First-principles data

[HSE06+D3(BJ)] C12H12S4 (P2_1/c, #14), pressurized to 8 GPa (remark: doubtful: the cell isn't fully relaxed): cell volume per atom = 7.8 A^3/atom [experiment: C12H12S4 (P21/c) at ambient pressure: volume 10.66 Å³/atom (296 K, diffraction)]
[r²SCAN] Ge3Si4C3 (R3m, #160), ε_[11-20] = +1.5%, uniaxial: cell volume per atom = 15.1 A^3/atom
[mBEEF] GeSeS (P4/mbm, #127): cell volume per atom = 20.9 A^3/atom
[rVV10] W3ReS7Te (P3m1, #156): cell volume per atom = 19.5 A^3/atom